First-principles data

r2SCAN predicts that hexagonal MnSe (P6₃/mmc) (uniaxial [0001] strain of +0.5%) has a lowest optical phonon at the zone centre (negative if imaginary) of 94.15 cm⁻¹.
PBEsol gives α-Co (P6₃/mmc) (biaxially strained by -1% in the (0001) plane) a theoretical band gap of 0.00 eV. Experimentally, unstrained Co (P63/mmc) has a band gap of 0 eV (a metal, no gap).
TPSS predicts that Ag5F3Cl2 (R-3m) (at 3 GPa) has a density of states within about 0.2 eV of the Fermi level of 0.182 states/eV per atom.
PBEsol gives PtBi (P63/mmc) (on the lattice of PtSn) a density of states within about 0.2 eV of the Fermi level of 0.414 states/eV per atom and a mean Fermi velocity of 9.417 10⁵ m/s.
GFN1-xTB (tight binding) gives wurtzite GaN (P63mc) (remark: without LO-TO splitting) a highest zone-center phonon of 461 cm⁻¹. Measurements on it find a highest zone-centre phonon of 692 cm⁻¹ (300 K, inelastic x-ray scattering).
PBEsol predicts that tetragonal TiTaCN (P4/mmm) has an elastic constant C13 of 125.4 GPa, an elastic constant C33 of 718.2 GPa, an elastic constant C44 of 174.1 GPa, a Poisson's ratio (Hill average) of 0.226, a longitudinal speed of sound in a polycrystal of 7.660 km/s and a transverse speed of sound in a polycrystal of 4.556 km/s.
r2SCAN+D4 gives rhombohedral perovskite BiAlO₃ (biaxially strained by -2.25% in the (0001) plane) an electron effective mass of 0.35 electron masses.
HSE06@PBE gives Li2TaNbO6 (R3) (at 4.5 GPa) a theoretical smallest direct gap of 5.617 eV.
PBE gives tetragonal K₂NaMnF₆ (I4/mmm) (under biaxial strain of +2.4% in the (001) plane, other dimensions fixed) a theoretical band gap of 0.53 eV.
PET-OMat-S (machine-learned potential) gives D022-TiGa₃ (biaxially strained by +0.8% in the (100) plane) a volume of 16.1 Å³ per atom. Measurements on unstrained TiGa3 (I4/mmm) find a volume of 15.75 Å³/atom (diffraction).
PBEsol predicts that moissanite-6H (SiC) (biaxially strained by +1.2% in the (112̄0) plane) has an energy relative to the unstrained cell of 4.977 meV/atom and a mean in-plane stress, positive in tension of 6.378 GPa.
PET-OMat-S (machine-learned potential) gives Al2S3 (Cc) (on the lattice of Ga2S3) (remark: without LO-TO splitting) a highest zone-center phonon of 489 cm⁻¹.